{"formula": "Sr₂AuO₄", "sg": "#139", "xc": "LDA", "mean atomic volume [Å³/atom]": 14.3}
{"formula": "Sn₃TeSe₈", "sg": "#166", "xc": "BEEF-vdW", "mean atomic volume [Å³/atom]": 30.4}
{"formula": "NbPtMo₂Se₈", "sg": "#25", "xc": "rVV10", "E_form [eV per atom]": -0.43}
{"formula": "Li2InGaS3Se", "sg": "P1", "xc": "mTASK", "computed bandgap [eV]": 4.18}
{"formula": "Na₂CdCl₂Br₂", "sg": "#139", "xc": "r²SCAN", "density [g/cm3]": 3.190, "average distance from each atom to its closest neighbor [Å]": 2.693, "unit-cell parameter a [Å]": 5.178, "lattice parameter c [Å]": 15.11, "mean distance between the sodium site and the 9 closest atoms [Å]": 3.429}
{"formula": "Tl₂In₂Br₅Cl", "sg": "#1", "xc": "GGA-PBEsol", "remark": "doubtful", "CBM effective mass [m0]": 0.39}
{"formula": "Rb₃WS₄", "sg": "#217", "xc": "LDA", "mean atomic volume [Å³/atom]": 28.9}
{"formula": "delafossite AgInO₂", "case": "uniaxially strained by +1.2% along [1-100]", "xc": "GGA-PBEsol", "mean atomic volume [Å³/atom]": 14.7, "experimental value": "unstrained AgInO2 (R-3m): volume = 14.63 Å³/atom (diffraction)"}
{"formula": "K₂InBiI₄Br₂", "sg": "#1", "xc": "rev-vdW-DF2", "remark": "doubtful: it includes the strain energy of another functional's geometry", "mixing energy relative to K₂InBiBr₆ and K₂InBiI₆ in the R3 structure [meV atom⁻¹]": 3.877}
{"formula": "Sc₂InGaO₆", "sg": "#164", "xc": "HSE", "computed bandgap [eV]": 3.79}
{"formula": "rock-salt ZnO", "case": "uniaxially strained by -0.5% along [001]", "xc": "LDA", "mean atomic volume [Å³/atom]": 9.3, "experimental value": "unstrained ZnO (P63mc): volume = 11.90 Å³/atom (293 K, diffraction)"}
{"formula": "Ag₂GaBSe₂S₂", "sg": "#5", "xc": "r2SCAN+D3(BJ)", "E_form [eV per atom]": -0.43}